Computed values

Task: estimate the revTPSS result for TaCrN2 [P4/mmm, #123].
Answer: cell volume per atom 9.9 Å³ per atom

Q: What does PBEsol give for YNbO4 [P2/c, #13] (+1.6% equibiaxial strain in (001))?
A: The cell volume per atom is 12.3 Å³ per atom.
In experiments on unstrained YNbO4 (C2/c), the volume is 12.36 Å³/atom (diffraction).